GLLB-SC gives boron nitride (P6_3/mmc) a theoretical bandgap energy of 6.5 eV. When it is measured, the band gap is 6.5 eV (hexagonal, approximate).
DFT-PBE gives CuInGeS4 (I-4) (+2.4% (001) biaxial strain, out-of-plane dimension fixed) a theoretical bandgap energy of 1.0 eV.
hybrid DFT (HSE06) gives lanthanum orthoniobate (P-4m2) a theoretical bandgap energy of 2.7 eV. Experimentally, LaNbO4 (monoclinic fergusonite, C2/c) has a band gap of 4.35 eV (powder, UV-vis diffuse reflectance).
DFT-PBEsol gives LaAgO2 (R-3m) (at 10 GPa) a theoretical bandgap energy of 2.8 eV.